{"formula": "monoclinic GeCN2O", "sg": "Cc, No. 9", "xc": "PBEsol", "atomic volume [Å^3/atom]": 10}
{"formula": "LiF (lithium fluoride)", "xc": "rSCAN", "atomic volume [Å^3/atom]": 8, "lab value": "volume 8.17 Å³/atom (diffraction)"}